Simulation summary

compound	symmetry	case	functional	remark	result	observed
tetragonal PbS	P4_2/mmc	-	PBE	-	electronic DOS in a window of about ±0.2 eV centered on the Fermi energy 0.621 states/eV per atom; mean Fermi speed 3.251 10⁵ m/s	-
rock-salt HfC	Fm-3m	-	PBE	-	incompressibility 239 GPa	bulk modulus 241 GPa (298 K)
trigonal AlBNP	P3m1	uniaxial strain ε = -1% along [1-100]	PBEsol	-	average strain perpendicular to the loading direction 0.170 %	-
rock-salt LaS	Fm-3m	-	PBEsol	-	D_calc 5.803 g/cm^3; mean nearest-neighbour distance 2.903 Å; a-axis lattice constant 5.806 Å; average of the 6 shortest interatomic distances from the La site 2.903 Å	density 5.75 g/cm³ (cubic), a = 5.854 Å (cubic)
SrI2	Fm-3m	-	PBE0@PBE	-	theoretical electronic band gap 4.71 eV	-
tetragonal Hf3ZrN4	P4/mmm	-	PET-OMAD-S (machine-learned potential)	without LO-TO splitting	highest phonon wavenumber at q = 0 (without LO–TO splitting) 533 cm-1	-
tetragonal KNaTe	P4/nmm	-	LDA	-	static k value 8.3	-
Li2CP2	I4/mmm	-	PBEsol	-	D_calc 1.240 g/cm^3; mean nearest-neighbour distance 2.017 Å; a-axis lattice constant 4.867 Å; lattice parameter c 9.928 Å; mean first-shell distance at the P site 1.646 Å	-
gray tin (Sn)	-	+3% (001) biaxial strain	GFN1-xTB (tight binding)	-	strain-induced change in total energy 10.89 meV per atom; direction-averaged in-plane stress σip (positive for tension) 1.679 GPa	-
trigonal CoAgAl3	P3m1	-	MACE-MPA-0 (machine-learned potential)	-	incompressibility 122 GPa	-
L12 LaPd3	-	-	PBEsol	-	V/N 17.9 Å³/atom	volume 18.89 Å³/atom (diffraction)
wurtzite ZnS	P63mc	-1% uniaxial strain along [0001]	Stillinger-Weber (force field)	-	V/N 19.7 Å³/atom	unstrained ZnS (P63mc): volume 19.81 Å³/atom (diffraction)
marcasite-type FeSe2	Pnnm	-	GW (G₀W₀@PBE)	-	theoretical lowest direct bandgap 0.942 eV	-
cubic YPd2In	Fm-3m	-	PBEsol	-	V/N 18.7 Å³/atom	-
tetragonal Sc2AlN3	I4/mmm	-	PBEsol	doubtful: the gap is so narrow that the bands may be crossed or inverted	theoretical lowest direct bandgap 0.274 eV	-
cooperite (PtS)	-	-	GW (G₀W₀@PBE)	-	theoretical electronic band gap 1.25 eV	optical gap 0.8 eV (300 K, direct)
Cs2HgO2	I4/mmm	-	r2SCAN	-	theoretical lowest direct bandgap 2.606 eV	-
MgZnSe2	R-3m	-	PW91	without LO-TO splitting	highest phonon wavenumber at q = 0 (without LO–TO splitting) 260 cm-1	-
SrMg2Sb2	P-3m1	+2% biaxial strain in the (0001) plane	HSE06@PBE	-	theoretical electronic band gap 1.29 eV	-
cubic SrLa3	Pm-3m	-	LDA	-	ΔHf 0.13 eV atom⁻¹	-
cubic NaLi2As	Fm-3m	-	r2SCAN	-	wavenumber of the lowest-lying optical phonon at the Brillouin zone centre (negative if imaginary) 152.6 cm-1	-
rhombohedral Ga2S3	R-3c	in the unit cell of In2S3	PBEsol	doubtful	electronic DOS in a window of about ±0.2 eV centered on the Fermi energy 0.026 states/eV per atom	-
tetragonal HfMoTi2N4	P4mm	-	PBEsol	without LO-TO splitting	highest phonon wavenumber at q = 0 (without LO–TO splitting) 622 cm-1	-
half-Heusler LuPtSb	-	-	PBEsol	without LO-TO splitting	highest phonon wavenumber at q = 0 (without LO–TO splitting) 149 cm-1	-